[SevenNet-l3i5 (machine-learned potential)] CoNiGeSi [Pmm2]: shear modulus (Hill average) = 45.72 GPa, Young's modulus (Hill average) = 125.6 GPa, Poisson's ratio (Hill average) = 0.374, longitudinal speed of sound in a polycrystal = 5.556 km/s, transverse speed of sound in a polycrystal = 2.492 km/s, elastic Debye temperature = 362.4 K
[PET-OMat-S (machine-learned potential)] cubic Cs2 F6 Mn1 Tl1 [Fm-3m]: volume = 20 Å³ per atom
[DFT-PBE] rhombohedral C1 N1 Nb1 W1 [R3m]: calculated band gap = 0.0 eV
[DFT-PBE] orthorhombic Ba2 O9 Sn3 Sr1 [Cmmm]: volume = 15 Å³ per atom
[DFT-PBEsol] rhombohedral ordered ZnS0.8Se0.2 [R3m], +0.5% uniaxial strain along [1-100]: calculated smallest direct gap = 1.537 eV
[PBE0] trigonal Cd1 Pb1 S1 Se1 [P3m1]: calculated band gap = 2.5 eV
[MACE-MPA-0+D3(BJ) (machine-learned potential)] orthorhombic ordered BaZr0.5Ti0.5O3 [Pmm2]: volume = 14 Å³ per atom
[PET-OMat-S (machine-learned potential)] InBi [F-43m], -2.4% biaxial strain in the (110) plane: volume = 39 Å³ per atom [measured: unstrained InBi (P4/nmm): volume = 29.88 Å³/atom (diffraction)]
[DFT-PBEsol] monoclinic ordered Sc0.8In0.2N [C2/m], +1.6% uniaxial strain along [001]: volume = 12 Å³ per atom
[DFT (r2SCAN)] hexagonal Co3 Ge2 Si1 Ti3 [P-6]: formation energy = -0.6 eV per atom
[RPBE+D3] zinc-blende GaSb, +2% biaxial strain in the (001) plane: energy relative to the unstrained cell = 5.273 meV/atom, mean in-plane stress, positive in tension = 1.425 GPa
[DFT-PBEsol] rutile TiO2 [P42/mnm], +0.5% biaxial strain in the (001) plane (remark: without LO-TO splitting): highest zone-center phonon frequency = 785 cm⁻¹ [measured: unstrained TiO2 (rutile, P42/mnm): highest zone-centre phonon = 826 cm⁻¹ (single crystal, B2g mode)]
[HSE06@PBE] orthorhombic N2 O1 Si2 [Cmc21], +2% uniaxial strain along [010]: calculated band gap = 6.4 eV
[DFT (LDA)] wurtzite GaAs [P63mc], -2.4% biaxial strain in the (0001) plane (remark: without LO-TO splitting): highest zone-center phonon frequency = 288 cm⁻¹ [measured: GaAs (P63mc): highest zone-centre phonon = 267 cm⁻¹ (nanostructure, Raman scattering at room temperature)]
[SevenNet-0 (machine-learned potential)] monoclinic Ir1 Ni2 Ru1 Si4 [Pm]: bulk modulus = 190 GPa
[DFT-PBEsol] double perovskite LiLa2TaO6, -1% biaxial strain in the (001) plane (remark: doubtful): mean electron effective mass = 2.20 electron masses